Calculated properties

crystal	symmetry	case	method	remark	result	experimental value
CdZnSe2	P-4m2, no. 115	-	vdW-DF-C09	-	formation energy -0.6 eV per atom	-
K	Im-3m	-2% biaxial strain in the (001) plane	r2SCAN	-	phonon-limited resistivity at 300 K 3 μΩ cm	unstrained K (bcc, Im-3m): resistivity = 7.19 μΩ cm (295 K)
FeBaSO6	P312, no. 149	-	HSE06	-	magnetic moment 0.2 μB per atom	-
Zn3SrSi	I4mm, no. 107	-	HSE06	-	shear modulus (Hill average) 44.36 GPa; Young's modulus (Hill average) 106.8 GPa; elastic constant C11 125.8 GPa; elastic constant C12 15.44 GPa; elastic constant C13 38.69 GPa; elastic constant C33 102.4 GPa	-
calcium selenate	Pmn2_1, no. 31	-	PBEsol	-	hole mass (harmonic mean over directions) 2.692 m_e; shear modulus (Hill average) 20.71 GPa; Young's modulus (Hill average) 51.84 GPa; Poisson's ratio (Hill average) 0.252; longitudinal speed of sound in a polycrystal 4.195 km/s	-
TiNbAgAl5	P4/mmm	-	HSE06	-	calculated band gap 0.0 eV	-
SnGaZn2Au4La2	C222, no. 21	-	PBEsol	-	formation energy -0.6 eV per atom	-
cadmium(II) sulfide	R3m, no. 160	-	r2SCAN	without LO-TO splitting	highest zone-center phonon 295 cm⁻¹	CdS (F-43m): highest zone-centre phonon = 246 cm⁻¹ (film, 4.1 nm, 100 K, in situ resonant Raman)
SnMg3SeTe3	Pmm2	-	PBEsol	-	volume 34 Å³ per atom	-
TaTi2AlB	P4/mmm	-	HSE06	-	lowest optical phonon at the zone centre (negative if imaginary) 150.6 cm⁻¹	-
PbSnBaO3	Cc, no. 9	-	BEEF-vdW	-	energy of mixing from BaSn2O3 and BaPb2O3 in the C2/c structure -11.27 meV/atom	-
NiRhMg4	I422, no. 97	-	PBEsol	doubtful	density of states within about 0.2 eV of the Fermi level 0.471 states/eV per atom	-